| Crystal | Symmetry | System | observed | Method | Volume [Å³ per atom] |
|---|---|---|---|---|---|
| LuSi2Zr | No. 38 | - | - | PET-OMat-S (machine-learned potential) | 18.9 |
| zinc(II) sulfide | No. 156 | - | ZnS (16-layer polytype, P63mc): volume = 19.78 Å³/atom (diffraction) | PET-OMAD-S (machine-learned potential) | 19.2 |
| Ag2F3 | No. 167 | initialized in the R-3c phase | - | r²SCAN | 14.4 |
| In3Rh2Ru | No. 139 | 67% unlike-species pairs, I4/mmm ordering | - | PBEsol | 16.2 |